SbVSe2Te2 (space group P2/m, #10) (+2% biaxial strain in the (100) plane) was studied in PBEsol, where its DOS within ~0.4 eV of E_F equals 0.513 states/eV per atom, its largest on-site spin moment equals 1.127 μ_B and its mean in-plane stress σ_∥ (positive = tensile) equals 1.692 GPa.
Within MEAM (force field), Fe2Ni (space group Cmcm, #63) (remark: doubtful: it relaxed to a cell whose proportions differ from the given one's by over 8%) is found to have a compression modulus of 172 GPa. As measured, Fe2Ni (alloy, Fm-3m) has a bulk modulus of 101.6 GPa (298 K, adiabatic).
LaSc (space group P4/mmm, #123) (-1% biaxial strain in the (001) plane) was studied in PET-OMat-S (machine-learned potential), where its mean atomic volume equals 30.3 Å³ per atom.
CsGaF4 (space group I-4m2, #119) was studied in r²SCAN, where its mean atomic volume equals 19.8 Å³ per atom.
Within optB88-vdW, purple plague (AuAl2) (on the lattice of AuGa2) is found to have an elastic modulus C44 of 42.88 GPa, a polycrystalline Poisson's ratio ν (Hill average) of 0.286, a longitudinal wave velocity of the polycrystalline aggregate of 3.998 km s⁻¹, an aggregate shear-wave velocity V_S of 2.190 km s⁻¹ and a Debye characteristic temperature from elastic data of 267.9 K. Experiment gives unstrained AuAl2 (CaF2 type, Fm-3m) a Debye temperature of 297 K (calorimetric, from 1.4-4.2 K heat capacity, low-temperature calorimetry).
MgPbZn2Te4 (space group P-4m2) was studied in PBE+D3, where its CBM effective mass equals 0.26 m_0.
GaInSb2 (space group Ima2) was studied in PBE+D3, where its mean atomic volume equals 32.9 Å³ per atom.
Within PBEsol, Pb2Cd2SnTe5 (space group R3m, #160) (+1.5% biaxial strain in the (0001) plane) is found to have a mean atomic volume of 30.6 Å³ per atom.
FeVO3 (space group R3c, #161) (-1.5% biaxial strain in the (0001) plane) was studied in SevenNet-l3i5 (machine-learned potential), where its strain energy equals 3.095 meV/atom and its mean in-plane stress σ_∥ (positive = tensile) equals -3.098 GPa.
Within PBE+D3(BJ), Ga3AlN4 (space group P3m1, #156) (+1% biaxial strain in the (0001) plane) is found to have a calculated energy gap of 2.33 eV. As measured, Al0.25Ga0.75N (alloy) has an optical gap of 4.2 eV (film, nanostructure, 10 K, approximate absorption edge, waveguide layer in GaN quantum dot heterostructure, photoluminescence excitation).
HfSeTe (space group P2/m, #10) (-2.4% uniaxial strain along [100]) was studied in PBE+D3(BJ), where its length of lattice vector a equals 6.282 Å, its b lattice parameter equals 3.797 Å, its unit cell dimension c equals 6.571 Å, its crystal density equals 8.165 g/cc, its mean NN distance equals 2.732 Å and its shortest center-to-vertex distance in the Te coordination polyhedron equals 2.856 Å.
MgGe2HfO5 (space group P3m1, #156) was studied in rev-vdW-DF2, where its calculated energy gap equals 0.81 eV.
InGaO3 (space group Cm, #8) (+1.6% uniaxial strain along [001], other dimensions held) was studied in HSE06@PBE, where its calculated minimum direct energy gap equals 2.726 eV. In the lab, unstrained InGaO3 (β-Ga2O3 type, C2/m) shows a band gap of 3.3 eV (approximate).
AlCu (space group Pm-3m, #221) was studied in AM05, where its mean atomic volume equals 12.9 Å³ per atom. Experimentally, AlCu (C2/m) has a volume of 14.03 Å³/atom (diffraction).
Within PBE, Er12V2In3 (space group I4/mmm, #139) is found to have a length of lattice vector a of 9.725 Å and a unit cell dimension c of 9.817 Å.
Sr3Ni2O5 (space group Cm, #8) was studied in PBE+U, where its largest on-site spin moment equals 1.760 μ_B.
Li2SrGa2 (space group I4/mmm, #139) (+3% biaxial strain in the (001) plane, other dimensions held) was studied in PET-OMat-S (machine-learned potential), where its softest optical mode frequency at q = 0 (negative if unstable) equals 57.29 cm^-1.
Within MEAM (force field), Ni2Cu5 (space group R-3m, #166) (+1.2% biaxial strain in the (0001) plane) is found to have a mean atomic volume of 11.7 Å³ per atom.
Within PBEsol, CdFeO2 (space group P4/mmm, #123) (remark: doubtful) is found to have a unit cell dimension c of 3.130 Å.
WMoB (space group P3m1, #156) was studied in PBE, where its calculated energy gap equals 0.00 eV.
Na4SrS2F2 (space group P4/mmm, #123) was studied in PBE+D4, where its calculated energy gap equals 1.84 eV.
Within r²SCAN, Al4HfZrC5 (space group R3m, #160) (-1.5% biaxial strain in the (0001) plane) is found to have a DOS within ~0.4 eV of E_F of 0.147 states/eV per atom, a strain energy of 8.637 meV/atom and a mean in-plane stress σ_∥ (positive = tensile) of -7.914 GPa.
YAlGa2N4 (space group I-4) (-1.6% uniaxial strain along [001]) was studied in optB88-vdW, where its CBM effective mass equals 0.25 m_0.
Within PBEsol, SnS (space group Pnma, #62) (-3% biaxial strain in the (100) plane) is found to have a mean atomic volume of 22.5 Å³ per atom. Experiment gives unstrained SnS (Pnma) a volume of 24.19 Å³/atom (diffraction).